Simulation summary

According to PBE, rhombohedral HoCo3Si7 [R-3c] has a volume per atom of 13.4 Å^3/atom.
According to PBEsol, orthorhombic NbPO$_{5}$ [Pnma] (+1% uniaxial strain along [100]) has a first-shell P bond distance (max.) of 1.545 Å and a mean transverse strain ε$_{trans}$ of -0.345 %.
At the r2SCAN level, Fe$_{3}$Si [Pm-3m] (on the lattice of Fe3Ge) (remark: without LO-TO splitting) shows a highest optical phonon frequency at Γ of 320 cm-1.
According to LDA, Ru$_{2}$LaRbO$_{6}$ [P4/mmm] has a magnetization M of 0.00 μ_B/atom.
According to MACE-MPA-0 (machine-learned potential), Zn$_{2}$HgMgTe$_{4}$ [P-4m2] has an elastic constant C$_{44}$ of 21.58 GPa, a ν (Hill average) of 0.319, a longitudinal acoustic velocity (polycrystalline average) of 3.277 km s⁻¹, a transverse elastic wave velocity in the polycrystal of 1.689 km s⁻¹ and a Debye temperature from elastic constants of 176.0 K.
At the PBE+D3(BJ) level, ordered GaTe$_{0.25}$Se$_{0.75}$ [P3m1] (+2.4% uniaxial strain along [11-20], other dimensions held) shows a mean distance to the closest neighbouring atom of 2.497 Å, a distance from gallium to the closest atom in its first coordination shell of 2.450 Å and a first-shell Ga bond distance (max.) of 2.636 Å.
At the PBE level, ordered Mg$_{0.375}$Zn$_{0.625}$Te [Pm] shows a theoretical band gap of 1.51 eV.
At the PBE level, Ba4InNbO8 [C2/m] (at 6 GPa) (remark: doubtful) shows an electron band mass of 2.26 m_0.
According to vdW-DF-cx, CsCl-type SiRu has a volume per atom of 12.5 Å^3/atom.
According to PBE, hexagonal FeSe (-1.5% biaxial strain in the (0001) plane) has a magnetization M of 1.11 μ_B/atom.
At the PBE level, wurtzite AlSb (on the lattice of GaSb) (remark: doubtful) shows an incompressibility of 51 GPa. In the lab, unstrained AlSb (F-43m) shows a bulk modulus of 56 GPa.
At the PBEsol level, WTiO$_{5}$ [I4mm] shows a formation energy from the elements of -2.48 eV/atom.
According to PBE, CrMn4Co10Ge5 [R-3m] has a formation energy from the elements of -0.22 eV/atom.
At the SCAN level, B1 ZnSe (remark: doubtful; without LO-TO splitting) shows a highest optical phonon frequency at Γ of 25 cm-1. Measurements on ZnSe (zinc blende, F-43m) find a highest zone-centre phonon of 205 cm⁻¹ (powder, 300 K, Raman scattering).
At the PBE level, RuCaO$_{2}$Se [P4/mmm] (at 15 GPa) shows a lattice constant a of 3.825 Å, a cell length c of 4.949 Å, a density of 5.781 g/cc, a mean distance to the closest neighbouring atom of 2.183 Å, a distance from selenium to the closest atom in its first coordination shell of 2.474 Å and a first-shell Se bond distance (max.) of 2.705 Å.
According to Stillinger-Weber (force field), Hg$_{4}$S$_{2}$SeTe [P1] (P1 order with 50% unlike pairs) has a volume per atom of 27.8 Å^3/atom.
At the PBE level, Bi$_{2}$AuAgK$_{4}$ [C2/m] (-0.5% biaxial strain in the (100) plane) shows an electron band mass of 0.20 m_0.
At the PET-MAD-S 1.6+D3(BJ) (machine-learned potential) level, ordered Mg$_{0.25}$Zn$_{0.75}$Cl$_{2}$ [Immm] shows a formation energy from the elements of -1.56 eV/atom.
At the CHGNet 0.3.0 (machine-learned potential) level, SnPtS [P2$_{1}$3] (+1.12% shear strain between [110] and [001]) shows a total energy per atom referenced to zero strain of 0.047 meV atom⁻¹ and a shear stress τ of 0.091 GPa.
At the HSE06@PBE level, ordered MoS$_{0.5}$Se$_{1.5}$ [P-3m1] (+0.8% biaxial strain in the (0001) plane) shows a theoretical min. direct gap of 1.809 eV.
According to SevenNet-0 (machine-learned potential), Pt3NiGe2Si2 [Pm] has a formation energy from the elements of -0.57 eV/atom.
According to PET-OMat-S (machine-learned potential), Al$_{2}$GaSc$_{3}$N$_{6}$ [P3m1] has a formation energy from the elements of -1.35 eV/atom.
At the SevenNet-0 (machine-learned potential) level, Fe$_{4}$NbTi [F-43m] shows an incompressibility of 137 GPa.
At the MS2 level, zincblende AlN shows a volume per atom of 10.5 Å^3/atom. In the lab, AlN (P63mc) shows a volume of 10.43 Å³/atom (diffraction).